| crystal | space group | case | method | remark | result | lab value |
|---|---|---|---|---|---|---|
| SrAg2Ga | R-3m | +0.8% uniaxial strain along [1-100] | DFT-PBEsol | - | lowest q = 0 optical phonon frequency ν_opt (minus sign if imaginary) 46.33 cm^-1 | - |
| SrCuGe | P63/mmc | - | DFT-r2SCAN | - | a 4.165 Å; c 9.340 Å; ρ_calc 5.296 g cm⁻³; average nearest-neighbor distance ⟨dNN⟩ 2.721 Å | - |
| NbS | P-6m2 | - | DFT-r2SCAN | - | atomic volume 15.6 Å³ per atom | volume = 15.55 Å³/atom (diffraction) |
| Cs3KGaI5 | P1 | - | PET-MAD-S 1.6 (machine-learned potential) | - | G_Hill 4.30 GPa; Young's modulus (Voigt–Reuss–Hill average) 10.95 GPa; Γ-point frequency of the computational cell's topmost phonon branch 106.2 cm^-1; energy relative to the composition-weighted average of K₄GaI₅ and Cs₄GaI₅ in their I4 forms 7.089 meV atom⁻¹; Poisson's ratio (Voigt–Reuss–Hill average) 0.273; aggregate compressional wave velocity VP 1.946 km s⁻¹ | - |
| SnCa₂O₄ | Pbam | (001) biaxial strain, ε∥ = +3%, ε⊥ = 0 | HISS | - | lowest q = 0 optical phonon frequency ν_opt (minus sign if imaginary) 99.70 cm^-1 | - |
| NS₂O | P1̄ | - | DD-r²SCANH | - | calculated lowest direct bandgap 4.442 eV | - |
| NiRh₂Ta | P4/mmm | - | DFT-PBEsol | without LO-TO splitting | maximum zone-center phonon frequency (no LO-TO splitting) 237 cm^-1 | - |
| Ag₃Ru | P6̄m2 | - | DFT-HSE06 | - | calculated electronic band gap 0.00 eV | - |
| In4GaAsSb4 | Imm2 | - | DFT-PBEsol | - | lowest q = 0 optical phonon frequency ν_opt (minus sign if imaginary) 32.66 cm^-1 | - |
| Sc2InAlN4 | P4mm | +1.5% biaxial strain in the (001) plane | PET-OMat-S (machine-learned potential) | - | strain-induced change in total energy 4.759 meV atom⁻¹; average in-plane stress (tensile positive) 4.361 GPa | - |
| Ga₄In₃P₇ | R3m | - | DFT-PBEsol | - | heat of formation -0.29 eV atom⁻¹ | - |
| InAgSiTe₄ | I4̄ | - | DFT-PBEsol | - | hole effective mass (harmonic mean over directions) 0.203 m_e; G_Hill 17.78 GPa; Young's modulus (Voigt–Reuss–Hill average) 45.10 GPa; elastic constant C11 49.27 GPa; elastic constant C12 27.43 GPa | - |